Computed values

Within r2SCAN meta-GGA, TiNiPt₅ [P4/mmm, no. 123] (remark: doubtful) is found to have a lowest optical phonon at the zone centre (negative if imaginary) of -152.7 cm⁻¹.
SrPdZn₂In [Imm2, no. 44] was studied in r2SCAN+SOC, where its formation energy equals -0.45 eV per atom.
Within WC, cubic Mg₂Si (uniaxially strained by -1.2% along [001]) is found to have a lowest optical phonon at the zone centre (negative if imaginary) of 257.9 cm⁻¹.
Within WC, NaAu₃ZrSe₄ [P4̄3m, no. 215] (remark: doubtful: the gap is so narrow that the bands may be crossed or inverted) is found to have a calculated smallest direct gap of 0.364 eV.
Within HSE06 hybrid DFT, ZrTiO4 [C2] (-3% biaxial strain in the (001) plane) is found to have a calculated smallest direct gap of 4.264 eV. In the lab, unstrained ZrTiO4 (alloy, Pbcn) shows a band gap of 3.65 eV (diffuse reflectance at room temperature).
Within GGA-PBEsol, Ge₅C [P3m1, no. 156] is found to have a resistivity times mean free path, ρλ (along c) of 342.4 10⁻¹⁶ Ω m².
Ba₂PbF₆ [Immm, no. 71] ((010) in-plane biaxial strain of +0.8%) was studied in HSE06 hybrid DFT, where its longest distance from Pb to its first shell of neighbours equals 2.628 Å and its strain normal to the (010) plane equals -0.709 %.
Within HISS, LaRh₂Ge₂ [I4/mmm, no. 139] is found to have a calculated band gap of 0.00 eV.
Ba2AgAs [R-3m] was studied in PET-OMat-S+D3(BJ) (machine-learned potential), where its bulk modulus equals 22 GPa.
Within PET-MAD-S 1.6 (machine-learned potential), CaLaLiS₃ [C2/m, no. 12] is found to have a bulk modulus of 43 GPa.
Within r2SCAN meta-GGA, Rb2PdAsP [P21/m] (+2.4% biaxial strain in the (001) plane, other dimensions held) is found to have a lowest optical phonon at the zone centre (negative if imaginary) of 36.43 cm⁻¹, a mean electronic relative permittivity of 6.360 and a long-wavelength refractive index (mean over directions) of 2.522.
ZrIr₂SSe₅ [Cm, no. 8] was studied in r2SCAN+rVV10, where its volume equals 21.4 Å³ per atom.